Calculated properties

We ran r2SCAN meta-GGA on cadmium metatitanate (CdTiO3) (Cmc21) and found that its mass per unit volume is 6.003 g/cc, its mean nearest-neighbour (NN) spacing is 2.003 angstrom, its unit-cell parameter a is 3.053 angstrom, its unit-cell parameter b is 14.28 angstrom, its cell length c is 5.286 angstrom and its Cd-site bond length averaged over the 4 nearest neighbours is 2.243 angstrom. In the lab, CdTiO3 (orthorhombic, Pnma) shows a density of 6.5 g/cm³ (298 K). When Mg1 O6 S2 (R3) is calculated with SCAN+rVV10, the electron effective mass m* is 0.78 m_0. When Ca3 Cl1 I2 In3 S3 (Cm) is calculated with r2SCAN+rVV10, the calculated energy gap is 2.2 eV. We ran optB88-vdW on magnesium pyrovanadate (Mg2V2O7) (C2/m) and found that its direction-averaged hole mass m_h (harmonic mean) is 2.060 m_0. When Bi1 In1 Ni1 (F-43m) is calculated with PET-OMAD-S (machine-learned potential), the aggregate compressional wave velocity V_P is 3.503 km s⁻¹, the v_t (polycrystal) is 1.752 km s⁻¹ and the Debye characteristic temperature from elastic data is 211.2 K. When P2 S1 Se3 Zr4 (Pm) (-2.25% axial strain in the [100] direction) is calculated with DFT-LDA (remark: doubtful), the electronic density of states near the Fermi level (within about 0.2 eV) is 0.363 states/eV per atom. When As1 Ba8 Ge2 P1 (I4/mmm) is calculated with DFT (PBEsol), the E_form is -0.7 eV atom⁻¹. We ran r2SCAN+D3(BJ) on Mo3 S7 Sn1 Te1 (P3m1) (+1% axial strain in the [1-100] direction) and found that its electronic density of states near the Fermi level (within about 0.4 eV) is 0.086 states/eV per atom, its strain energy is 1.085 meV/atom and its axial stress under uniaxial loading (tensile positive) is 1.751 GPa. We ran HSE06 hybrid DFT on CsRb2Au3Sb2 (R-3m) and found that its calculated energy gap is 1.6 eV. When Br3 Zn1 (C2) is calculated with DFT (PBEsol), the V/N is 33 A^3/atom. When MgZn2O3 (Cmc21) is calculated with optB88-vdW, the calculated smallest direct gap is 1.789 eV. As measured, MgZn2O3 (alloy, P63mc) has a band gap of 3.99 eV (film, optical transmission). When fergusonite lanthanum orthoniobate (C2/c) (+2% (010) biaxial strain, out-of-plane dimension fixed) is calculated with DFT (PBEsol), the strain energy is 10.71 meV/atom and the average of the two in-plane principal stresses (tension taken as positive) is 5.938 GPa. When cuprite red copper oxide (-1.5% axial strain in the [110] direction) is calculated with MS0, the strain energy is 0.467 meV/atom and the axial stress under uniaxial loading (tensile positive) is -0.534 GPa. We ran r2SCAN meta-GGA on Sc2GeS (R-3m) and found that its unit-cell parameter a is 3.780 angstrom, its cell length c is 18.88 angstrom, its mass per unit volume is 4.148 g/cc and its mean nearest-neighbour (NN) spacing is 2.690 angstrom. When SnGe7Si4 (P1) is calculated with r2SCAN meta-GGA, the lowest zone-center optical phonon frequency (negative if imaginary) is 68.07 cm-1. When ilmenite-type zinc tin trioxide (+1.2% axial strain in the [0001] direction) is calculated with HISS, the V/N is 11 A^3/atom.